DFT results

W2TeO9 in Cmmm, under +1.5% shear between [100] and [001]
functional: DFT (PBE)
remark: doubtful
mean electron mass: 0.26 electron masses

ordered SnS1.5Se0.5, ultrathin sheet
functional: rVV10
energy of formation: -0.3 eV per atom

2H-MoTe2, uniaxial [1-100] strain of +3.6%, laterally clamped
functional: r2SCAN+rVV10
computed band gap: 0.7 eV
experiment: unstrained MoTe2 (2H hexagonal, P63/mmc): band gap = 0.83 eV

ZnGa2As2 in Cmmm
functional: PBE+D3
remark: doubtful: the k-mesh, or the interpolation on it, may be too coarse
density of states within about 0.2 eV of the Fermi level: 0.386 states/eV per atom

Ru2O3 in C2/c
functional: revPBE
density of states at the Fermi level: 0.269 states/eV per atom

Cr2CN in R-3m, treated as non-magnetic
functional: DFT (PBE)
computed band gap: 0.0 eV

AlIn4ScN6 in Cm
functional: PET-MAD-S 1.6 (machine-learned potential)
energy of formation: -0.6 eV per atom

ordered Mg0.5Zn0.5O in Pmn21, (001) plane strained biaxially by +2%
functional: DFT (PBEsol)
hole mass (harmonic mean over directions): 0.841 m_e
energy relative to the unstrained cell: 5.284 meV/atom
mean in-plane stress, positive in tension: 3.530 GPa

Al10CuTa in R-3
functional: DFT (PBE)
density of states within about 0.4 eV of the Fermi level: 0.426 states/eV per atom

YSi2NbO8 in I-4
functional: DFT (PBEsol)
energy of formation: -2.9 eV per atom

GeSb2S4 in R3m
functional: rVV10
remark: without LO-TO splitting
top optical phonon: 278 cm⁻¹

ZnLi3 in Fm-3m
functional: MACE-MPA-0 (machine-learned potential)
shear modulus (Hill average): 7.87 GPa
Young's modulus (Hill average): 20.72 GPa
elastic constant C11: 20.18 GPa
elastic constant C12: 18.15 GPa
elastic constant C44: 21.60 GPa
Poisson's ratio (Hill average): 0.317

beta-MgCl2 in P-3m1, biaxially strained by +1.5% in the (0001) plane, cell otherwise fixed
functional: PBEsol+D3(BJ)
mean electron mass: 0.36 electron masses

ordered Sn0.5Si2.5C in Cm, (001) plane strained biaxially by -3%
functional: DFT (PBE)
density of states within about 0.2 eV of the Fermi level: 0.111 states/eV per atom
energy relative to the unstrained cell: 21.19 meV/atom
mean in-plane stress, positive in tension: -6.834 GPa

WGeO4 in P2/c
functional: r2SCAN meta-GGA
shortest distance from W to another atom: 1.755 Å

AlCr2As in P21, (100) plane strained biaxially by +3%
functional: DFT (PBEsol)
net moment: 0.3 μB per atom